Computed values

Calculations on GeSi3 (space group P3m1) with GFN1-xTB (tight binding) (remark: without LO-TO splitting) yield a highest optical phonon frequency at Γ of 445 cm^-1. When Si0.75Ge0.25 (diamond-type random alloy, Fd-3m) is measured, the highest zone-centre phonon is 502 cm⁻¹ (film, 300 K, Raman scattering).
With PET-OMAD-S (machine-learned potential), we obtain for CSi2N4 (space group P21/m) (remark: without LO-TO splitting) a highest optical phonon frequency at Γ of 1196 cm^-1.